Crystal, Space group, System, Theory, Remark, Result, experiment
cadmium mercury zinc sulfide (Cd2HgZn2S5), Cm, "(010) surface plane, 4.0 Å film", r2SCAN+D3(BJ)-ATM, -, IP 6.09 eV, -
intermetallic Ta2IrAl3, P63/mmc, "(10-10) surface plane, 8.9 Å film", GGA-PBEsol, -, vacuum work function 4.05 eV, -
Mg2YNi, Cmcm, "(110) surface, 11.1 Å film", TM, doubtful: it includes the strain energy of another functional's geometry, E_surf 1.37 J m⁻², -
CdZn5S4Te2, P3m1, "neutral S monovacancy (site 2 of 4), 36-atom cell, from the pure elements", r²SCAN, -, E_f 4.04 eV, -
In5GaN4As2, Cm, "neutral Ga interstitial, 24-atom cell, from the pure elements", r²SCAN, -, E_f 2.76 eV, -
intermetallic V4Mo5, C2/m, -, r²SCAN, -, DOS within ~0.4 eV of EF 0.678 states/eV per atom, -
zirconium ruthenium nitride (Zr4RuN2), Cmcm, "Ti-for-Zr substitution (next to 2 N and 2 Ru), 1 in 16", r2SCAN+SOC, -, substitutional energy 0.30 eV, -
intermetallic PdIn2, Fddd, "(010) surface plane, 9.8 Å film", WC, -, vacuum work function 3.97 eV, -
ordered In0.4Al0.6P, C2, "Ge-for-In substitution, 1 in 6", GGA-PBEsol, -, substitutional energy 1.26 eV, -
intermetallic TiCo2Ni3Al4, P4mm, -, GGA-PBEsol, -, DOS within ~0.4 eV of EF 0.669 states/eV per atom, -
ordered In0.75Al0.25N, Pmm2, "neutral Li interstitial, 32-atom cell, from the pure elements", SevenNet-l3i5 (machine-learned potential), -, E_f -0.17 eV, -
intermetallic Pt7Pd, Fm-3m, "Ag-for-Pt substitution (next to 12 Pt), 1 in 28", MS-B86bl, doubtful: it includes the strain energy of another functional's geometry, substitutional energy 0.45 eV, -
ordered In0.5Al0.5P, Aem2, -, optB88-vdW, -, calculated maximum gap around the Fermi energy 1.653 eV; calculated E_LUMO − E_HOMO 1.653 eV, "In0.5Al0.5P (zincblende random alloy, F-43m): smallest direct gap 2.6 eV (film, low-temperature optical absorption)"
cobalt gallium germanide (Co2GaGe2), P-3m1, "(0001) surface plane, 9.4 Å film", WC, -, calculated VBM–CBM gap 0.00 eV, -
intermetallic LaPtPdAl2, P4/nmm, "neutral Al on the Pt site, 30-atom cell", r2SCAN+SOC, -, DOS within ~0.4 eV of EF 0.581 states/eV per atom, -
Sn2GeCl8, P21/c, -, BEEF-vdW, doubtful: it includes the strain energy of another functional's geometry, heat of formation -0.96 eV/atom, -
intermetallic Co3Cu, P-6m2, "Al-for-Co substitution (site 2 of 4), 16.7% Al", PBEsol+DMFT, -, largest persistent d-electron local moment in the paramagnet 1.017 Bohr magnetons; max. instantaneous d moment 1.644 Bohr magnetons, -
PtGe2, Pnnm, "(110) surface, 12.7 Å film", r²SCAN, -, average nearest-neighbor distance 2.502 Å; film thickness measured between the outermost atomic centers 11.03 Å; smallest interatomic separation 2.455 Å, -
SbSeCl, P21/m, "neutral Se on the Sb site, 24-atom cell, from the pure elements", MACE-MPA-0+D3(BJ) (machine-learned potential), -, E_f 1.47 eV, -
GeSbTe3, R-3, "nanosheet, 1 layer", rVV10, -, CBM depth below vacuum 4.51 eV, -
intermetallic W2Rh9Ga, P4/mmm, "Ta-for-W substitution, 1 in 8", r2SCAN+SOC, -, substitutional energy -1.41 eV, -
Sn3Ge2Si7, Cm, -, AM05, -, DOS within ~0.4 eV of EF 0.114 states/eV per atom, -
intermetallic Au3Cu13, Amm2, "neutral Au monovacancy (next to 1 Au and 11 Cu), 32-atom cell", HSE03, -, DOS within ~0.4 eV of EF 0.246 states/eV per atom, -
nickel monogermanide, -, "(10-10) surface slab, about 10 Å thick, with Co for the outermost Ni", GGA-PBEsol, -, DOS within ~0.2 eV of EF 0.752 states/eV per atom, -